DFT results

[PBE] ordered ZrS₁.₂₅Se₀.₇₅ [Cm]: atomic volume = 25 Å³ per atom
[PBEsol] CoPtSi₂ [Pmc2₁]: atomic volume = 13 Å³ per atom
[SevenNet-0 (machine-learned potential)] SrRh₂P₂ [I4/mmm]: atomic volume = 19 Å³ per atom
[r2SCAN] SnHfO₄ [Cmmm]: atomic volume = 12 Å³ per atom
[r2SCAN] bcc Sr: atomic volume = 56 Å³ per atom; vs observed: Sr (Fm-3m): volume = 56.32 Å³/atom (diffraction)
[r2SCAN] V2O5 [I4/mmm]: atomic volume = 15 Å³ per atom; vs observed: V2O5 (Pmmn): volume = 12.65 Å³/atom (diffraction)
[vdW-DF-C09] Cd₃Pb₅O₈ [Imm2] (remark: doubtful: it relaxed to a cell whose proportions differ from the given one's by over 8%): atomic volume = 18 Å³ per atom
[r2SCAN+D3(BJ)-ATM] ZrTi₂VSi₄ [Pmmm], at a pressure of 12 GPa: atomic volume = 14 Å³ per atom
[PBEsol] Li₂RhScO₄ [P-3m1], at a pressure of 2.5 GPa: atomic volume = 12 Å³ per atom
[EAM (force field)] Ti₆Co₃Al₇ [Pmm2], at a pressure of 10 GPa: atomic volume = 15 Å³ per atom
[Stillinger-Weber (force field)] Cd₆S₃Se₂Te [Cm], uniaxially strained by -0.8% along [010]: atomic volume = 27 Å³ per atom
[PBEsol] L11 NiCu: atomic volume = 11 Å³ per atom
[PBEsol] NbW₂Al₆ [C222]: atomic volume = 16 Å³ per atom
[PET-OMAD-S (machine-learned potential)] 4H diamond (C) [P6₃/mmc]: atomic volume = 6 Å³ per atom; vs observed: C (Fd-3m): volume = 5.67 Å³/atom (293 K, diffraction)
[PET-OMAD-S (machine-learned potential)] ordered AlP₀.₇₅Sb₀.₂₅ [R3m]: atomic volume = 22 Å³ per atom
[PBEsol] ordered AlP₀.₄As₀.₆ [R3m]: atomic volume = 22 Å³ per atom
[PET-OMat-S (machine-learned potential)] FeWSn₂ [P2₁]: atomic volume = 18 Å³ per atom
[CHGNet 0.3.0 (machine-learned potential)] ordered Hf₀.₂₅Zr₀.₂₅Ti₀.₅O₂ [C2/m], uniaxially strained by -2.25% along [001]: atomic volume = 12 Å³ per atom
[r2SCAN+rVV10] ordered PtMoSe₀.₅Te₃.₅ [Pm]: atomic volume = 26 Å³ per atom
[PBE] ScGa₂AlO₆ [R3], R3 site ordering, fraction of unlike pairs = 54%: atomic volume = 10 Å³ per atom
[rev-vdW-DF2] PbGeSSe [Pm], +1.2% biaxial strain in the (001) plane: atomic volume = 26 Å³ per atom
[SevenNet-l3i5 (machine-learned potential)] MgCr₄S₈ [R3m] (remark: doubtful): atomic volume = 18 Å³ per atom
[PBEsol] ordered Sn₀.₅Si₀.₁₂₅Ge₀.₃₇₅ [P3m1], biaxially strained by +1.5% in the (0001) plane: atomic volume = 29 Å³ per atom
[PET-OMat-S (machine-learned potential)] NiFeOS [R3m] (remark: doubtful: it relaxed to a cell whose proportions differ from the given one's by over 8%): atomic volume = 13 Å³ per atom